* LiH [R3m]: DFT (PBEsol) volume 8 Å3/atom; vs measured: LiH (Fm-3m): volume = 8.16 Å³/atom (diffraction)
* AuNiPt₈ [P4/m]: PBEsol+DMFT long-time d-shell moment in the paramagnet (maximum over sites) 0.560 Bohr magnetons, largest instantaneous d-shell magnetic moment 1.053 Bohr magnetons, m*/m_band 1.228
* Ti₂BaO₅ [Pmmn]: DFT (r2SCAN) (remark: doubtful) effective mass of electrons 1.54 m_0
* Ta2Co3Ru3 [Fmmm]: WC electronic DOS in a window of about ±0.4 eV centered on the Fermi energy 1.088 states/eV per atom